{"formula": "cubic diamond (carbon)", "case": "under uniaxial strain of -1.5% in the [110] direction", "measured": "unstrained C (diamond, Fd-3m): highest zone-centre phonon = 1332 cm⁻¹ (single crystal, T2g, Raman)", "xc": "DFT (r2SCAN)", "remark": "without LO-TO splitting", "maximum zone-center phonon frequency (no LO-TO splitting) [cm^-1]": 1363}
{"formula": "SnGeO4", "sg": "Cmmm", "case": "+2% equibiaxial strain in (001), other strain components zero", "xc": "CHGNet 0.3.0 (machine-learned potential)", "remark": "without LO-TO splitting", "maximum zone-center phonon frequency (no LO-TO splitting) [cm^-1]": 679}
{"formula": "WS3", "sg": "Pm-3m", "xc": "PET-MAD-S 1.6 (machine-learned potential)", "remark": "without LO-TO splitting", "maximum zone-center phonon frequency (no LO-TO splitting) [cm^-1]": 356}
{"formula": "Li-In compound LiIn7", "sg": "P-6m2", "xc": "MACE-MPA-0 (machine-learned potential)", "remark": "without LO-TO splitting", "maximum zone-center phonon frequency (no LO-TO splitting) [cm^-1]": 283}
{"formula": "ScLuO3", "sg": "R32", "xc": "DFT (PBE)", "remark": "without LO-TO splitting", "maximum zone-center phonon frequency (no LO-TO splitting) [cm^-1]": 602}
{"formula": "ThPt2Si2", "sg": "I4/mmm", "case": "-3.6% biaxial strain in the (100) plane, other dimensions held", "xc": "DFT (PBEsol)", "remark": "without LO-TO splitting", "maximum zone-center phonon frequency (no LO-TO splitting) [cm^-1]": 521}
{"formula": "Ir-Al compound IrAl", "sg": "Pm-3m", "case": "fixed FeAl cell", "xc": "DFT (PBE)", "remark": "without LO-TO splitting", "maximum zone-center phonon frequency (no LO-TO splitting) [cm^-1]": 378}
{"formula": "zinc-blende gallium(III) nitride", "sg": "F-43m", "measured": "highest zone-centre phonon = 552 cm⁻¹", "xc": "GFN1-xTB (tight binding)", "remark": "without LO-TO splitting", "maximum zone-center phonon frequency (no LO-TO splitting) [cm^-1]": 409}